1. SnGeSTe (space group Pm), -3% uniaxial strain along [010]: r²SCAN+rVV10 electron effective mass 0.30 electron masses
2. tetragonal CoErC (space group P4₂/mmc, no. 131), uniaxial strain ε = +0.8% along [100]: PBEsol spin polarisation near the Fermi level -76.20 %, largest spin moment on one atom 2.671 μB, uniaxial stress, positive in tension 2.651 GPa
3. rhombohedral Ga₄NAs₂Sb (space group R3m, no. 160): PBEsol density of states within about 0.2 eV of the Fermi level 0.087 states/eV per atom
4. tetragonal GaAlNi₄Ti₂ (space group P4/mmm, no. 123): PET-OMat-S (machine-learned potential) formation energy -0.45 eV per atom
5. CoGe2 (space group C2/m): LDA density of states within about 0.2 eV of the Fermi level 0.503 states/eV per atom
6. Zr3Ni4Ge2Si2 (space group Immm), +3% biaxial strain in the (010) plane, other dimensions held: r²SCAN mean distance to the nearest neighbour 2.509 Å, shortest distance from Si to its first shell of neighbours 2.379 Å, longest distance from Si to its first shell of neighbours 2.406 Å
7. tetragonal Al₂CdTe₄ (space group P4̄2m, no. 111), cell parameters taken from ZnAl₂Te₄: SCAN0 calculated smallest direct gap 3.084 eV
8. Rb3AlF6 (space group I4/mmm): rSCAN electron effective mass 0.53 electron masses
9. orthorhombic Na₃PSe₄ (sodium tetraselenophosphate) (space group Pmn2₁, no. 31): AM05 electron effective mass 0.41 electron masses
10. MgZrCo2 (space group Fm-3m): LDA density of states within about 0.2 eV of the Fermi level 0.410 states/eV per atom, mean Fermi velocity 3.598 10⁵ m/s
11. orthorhombic AlGa₂N₂P (space group Imm2, no. 44): PBEsol extinction coefficient at 193 nm 2.209
12. tetragonal Cu₂ZnSnS₄ (copper zinc tin sulfide) (space group P4̄2c, no. 112): MACE-MPA-0 (machine-learned potential) formation energy -0.46 eV per atom; vs lab value: Cu2ZnSnS4 (I-4): formation enthalpy -468 kJ/mol (at 298 K, by reaction calorimetry from simple sulphides)
13. tetragonal AgAlSe₂ (silver aluminum diselenide) (space group P4̄m2, no. 115), biaxially strained by -3% in the (001) plane: PET-MAD-S 1.6 (machine-learned potential) volume 23.8 Å³ per atom; vs lab value: unstrained AgAlSe2 (I-42d): volume 23.83 Å³/atom (diffraction)
14. orthorhombic Ti₄CaSrO₈ (space group Amm2, no. 38): r²SCAN+D3(BJ) volume 10.9 Å³ per atom
15. rhombohedral SbAlO₃ (space group R3m, no. 160): HSE06 calculated smallest direct gap 4.311 eV, hole mass (harmonic mean over directions) 1.254 m_e, median energy of the optical transitions 8.733 eV
16. monoclinic Ge₄Se₃Te (space group Pm, no. 6), uniaxial strain ε = -1.6% along [010]: evGW@r²SCAN calculated band gap 0.99 eV
17. trigonal Al₂Rh₃Ni₂Nb (space group P3m1, no. 156): r²SCAN volume 13.9 Å³ per atom
18. cubic SnCoMn₂ (space group F4̄3m, no. 216): HSE06 calculated band gap 0.00 eV
19. monoclinic Pt₃CoCa₂ (space group C2/m, no. 12): PET-OMat-S (machine-learned potential) volume 18.0 Å³ per atom
20. cubic Ru₇Rh (space group Fm3̄m, no. 225), cell parameters taken from RhCo₇: LDA (VWN) density of states within about 0.2 eV of the Fermi level 0.728 states/eV per atom
21. orthorhombic AgRu₅MoW (space group Amm2, no. 38), biaxially strained by +1.6% in the (001) plane: r²SCAN volume 14.7 Å³ per atom
22. tetragonal Tl₂Ni₂PtIrTi₂ (space group P4̄m2, no. 115): HSE06 volume 15.6 Å³ per atom
23. LaAgSbF (space group P4/nmm): PBEsol volume 20.5 Å³ per atom
24. HfAuZn4 (space group P6/mmm), -2.4% uniaxial strain along [0001]: HSE06 calculated band gap 0.00 eV